Computed values

compound, symmetry, system, method, remark, result, experimental value
TiCu₂Al, "Fm3̄m, #225", "Li substituting for Al (Li_Al), 1/8 substitution", HSE06, -, density of states N(E) averaged over approximately E_F ± 0.4 eV 0.291 states/eV per atom, -
Rb₂NiH₄, "I4/mmm, #139", -, LDA, doubtful, direction-averaged hole mass m_h (harmonic mean) 8.967 m_e, -
Nb6WIr, Amm2, "V substituting for Nb (site 1 of 4), 1 in 24", PBEsol, -, density of states N(E) averaged over approximately E_F ± 0.4 eV 0.709 states/eV per atom, -
Sr₄YTe₅, "I4/m, #87", -, PET-OMAD-S (machine-learned potential), without LO-TO splitting, highest-frequency Γ mode without LO–TO splitting 146 1/cm, -
CdIn₂O₄, "I4₁/amd, #141", "vanadium substituting for In, 1/8 substitution", DD-r2SCANH, -, theoretical HOMO-LUMO energy gap ΔE_HL 2.025 eV; net spin magnetization integrated over the cell 2 μ_B; maximum site-projected spin moment 1.684 μ_B, -
AgAlSe2, P42/m, "(101) surface, 12.9 Å film", PBEsol, -, theoretical E_g 2.3 eV, bulk AgAlSe2 (I-42d): band gap = 2.55 eV
GdTaO₄, "P2/c, #13", "Lu substituting for Gd (Lu_Gd), 1/4 substitution", PBEsol, -, ΔE_sub 0.1 eV, -
ScNb2B6, P-31m, "neutral B vacancy, 54-atom cell", r2SCAN, -, average outward breathing displacement of the defect's nearest neighbours 0.051 angstrom; maximum change in position of a host atom 0.070 angstrom, -
Na2Li2IrO4, C2/m, "(001) surface, 18.0 Å film", PBEsol, -, electron work function 2.6 eV, -
Al₂CO, "I4̄2d, #122", -, SevenNet-l3i5+D3(BJ) (machine-learned potential), -, shear modulus (VRH average) 70.52 GPa; aggregate Young's modulus Y (VRH) 186.9 GPa; elastic stiffness coefficient c11 221.0 GPa; elastic stiffness coefficient c12 161.6 GPa; elastic stiffness coefficient c13 142.8 GPa; elastic stiffness coefficient c33 271.1 GPa, -
VZn₅Pt₃, "Imm2, #44", -, PBEsol, -, ΔE_f -0.4 eV per atom, -
Nb₂Ni₃Si, "P6₃/mmc, #194", "(101̄0) face, 12.5-Å-thick slab", LDA, -, electron work function 4.4 eV, -
ordered AlAs₀.₅Sb₀.₅, "I4̄2d, #122", -, PBEsol, -, bulk modulus B 62 GPa, -
MgHg2ZnTe4, R3m, "(11-20) surface, 4.5 Å film", HLE16, -, EA 4.4 eV, -
Ir₂NiGe₄, "C2/m, #12", -, BEEF-vdW, doubtful: it includes the strain energy of another functional's geometry, ΔE_f -0.2 eV per atom, -
Pd₈Zn₃P₂, "Cmmm, #65", "(110) face, 13.0-Å-thick slab", PBEsol, -, density of states N(E) averaged over approximately E_F ± 0.2 eV 0.295 states/eV per atom, -
Fe₃Al₄, "I4/mmm, #139", "(100) face, 7.4-Å-thick slab", r2SCAN, -, net spin moment 0.9 μB per atom, -
Ta₂Pt₃S₂Se₈, "P1̄, #2", "Nb substituting for Ta (Nb_Ta), 1/4 substitution", r2SCAN+rVV10, -, density of states N(E) averaged over approximately E_F ± 0.4 eV 0.276 states/eV per atom, -
Ba₂IrO₄, "I4/mmm, #139", "(001) face, 13.2-Å-thick slab", LDA, doubtful: it includes the strain energy of another functional's geometry, surface energy σ 0.6 J m-2, -
Fe₄NiPt₃, "I4/mmm, #139", -, PBEsol, -, theoretical E_g 0.0 eV, -
Mn₂Ge, "P6₃/mmc, #194", "(101̄0) face, 14.2-Å-thick slab", r2SCAN, doubtful, electron work function 4.3 eV, -
ordered Ba₄AuPTe₀.₅Se₀.₅S, "Pm, #6", -, r2SCAN, -, theoretical E_g 0.6 eV, -
YCuO3, Pnma, "neutral O vacancy (next to 1 Cu), 40-atom cell", PBEsol, -, theoretical HOMO-LUMO energy gap ΔE_HL 0.000 eV, -
Sr₂Pd₂Ga, "C2/c, #15", -, rMS-RPBEl, doubtful: it includes the strain energy of another functional's geometry, ΔE_f -0.6 eV per atom, -
Pt3Al, I4/mcm, "Bi substituting for Al, 1 in 8", r2SCAN, -, density of states N(E) averaged over approximately E_F ± 0.4 eV 0.485 states/eV per atom, -
ordered In₀.₂Ga₀.₈P₀.₈As₀.₂, "R3m, #160", "(112̄0) face, 3.9-Å-thick slab", r2SCAN, -, EA 3.6 eV, -
HfGeO4, I41/amd, "In substituting for Ge, 1 in 8", r2SCAN, -, net spin magnetization integrated over the cell 1 μ_B; maximum site-projected spin moment 0.129 μ_B, -
Au₄Ag₃In₂, "C2/m, #12", -, PBEsol, -, bulk modulus B 127 GPa, -
VSn4Se10, C2/m, "sheet, 2 layers", HSE06+D3(BJ), "doubtful: the cells may differ in a second way, such as a distortion that only some of them made, so their differences needn't come from the stated change", net spin moment 0.1 μB per atom, -
Sc₂Rh₄Pt₂B, "I4/mmm, #139", -, SevenNet-0 (machine-learned potential), -, ΔE_f -0.9 eV per atom, -
Co₂ZnAl₃, "P4/mmm, #123", "(110) face, 8.1-Å-thick slab", MVS, -, net spin moment 0.3 μB per atom, -
CdO, Fm-3m, -, r2SCAN, -, polycrystalline longitudinal sound velocity 5.229 km/s; v_t (polycrystal) 2.576 km/s; Debye temperature from elastic wave velocities 364.5 K, Debye temperature = 450 K